DFT results

YCr(BO3)2 in R-3; HSE; theoretical band gap: 5.2 eV
Na3GeTe3 in C2/c, No. 15; DD-RSH-CAM with spin-orbit coupling; theoretical band gap: 2.3 eV
AlYN2 in Pmc21, No. 26; HSE; theoretical band gap: 2.7 eV
SnCu2Tl2S4 in Fmm2, No. 42; HSE; theoretical band gap: 1.0 eV [experiment: SnCu2Tl2S4 (Ibam): band gap 1.4 eV (powder)]
Pt3In7 in Im-3m; GGA-PBEsol; theoretical band gap: 0.0 eV
Ce2CaPN5 in I4/mcm, No. 140; HSE; theoretical band gap: 1.5 eV
PdSe2O5 in C2/c; HSE; theoretical band gap: 2.9 eV
SnGa2Te in I-42d, No. 122; r²SCAN+rVV10; theoretical band gap: 0.4 eV